{"compound": "AlZn5SeTe5", "space_group": "P1", "system": "close pair", "method": "HSE06", "calculated widest gap in the density of states around E_F [eV]": 1.719, "calculated E_LUMO − E_HOMO [eV]": 1.719}
{"compound": "ordered ZrS1.75Se0.25", "system": "free-standing 2D crystal", "method": "HSE06", "calculated widest gap in the density of states around E_F [eV]": 1.830, "calculated E_LUMO − E_HOMO [eV]": 1.830}
{"compound": "ordered Ga0.75Al0.25P0.375As0.625", "space_group": "Pm, #6", "system": "neutral P-on-As antisite defect (site 2 of 5), 32 atoms per supercell", "method": "DD-RSH-CAM", "calculated widest gap in the density of states around E_F [eV]": 1.942, "calculated E_LUMO − E_HOMO [eV]": 1.942}
{"compound": "InGa6P2As5", "space_group": "Cm", "system": "neutral Ga vacancy (site 1 of 6), 28-atom cell", "method": "HSE06", "calculated widest gap in the density of states around E_F [eV]": 1.058, "calculated E_LUMO − E_HOMO [eV]": 0.000}
{"compound": "KAuH3", "space_group": "I4/mmm", "method": "HSE06", "calculated widest gap in the density of states around E_F [eV]": 2.395, "calculated E_LUMO − E_HOMO [eV]": 2.395}
{"compound": "InAl6P4As3", "space_group": "R3m, #160", "system": "neutral In-on-Al antisite defect (site 3 of 6), 42 atoms per supercell", "method": "HSE06", "calculated widest gap in the density of states around E_F [eV]": 1.900, "calculated E_LUMO − E_HOMO [eV]": 1.900}
{"compound": "Sr2SnO4", "space_group": "Pbam, #55", "system": "neutral vacancy on the Sr sublattice, 28 atoms per supercell", "method": "HISS", "calculated widest gap in the density of states around E_F [eV]": 2.655, "calculated E_LUMO − E_HOMO [eV]": 1.379, "net spin magnetic moment per cell [μ_B]": 2, "highest spin moment of any atom [μ_B]": 0.660, "measured": "undoped Sr2SnO4 (Cmce): optical gap 4.6 eV (roughly, at an unstated temperature, by optical absorption)"}
{"compound": "YSc2Al3N6", "space_group": "P-3m1, #164", "system": "S on the N site (next to 6 Al), site fraction 1/24", "method": "HSE06", "calculated widest gap in the density of states around E_F [eV]": 0.874, "calculated E_LUMO − E_HOMO [eV]": 0.000}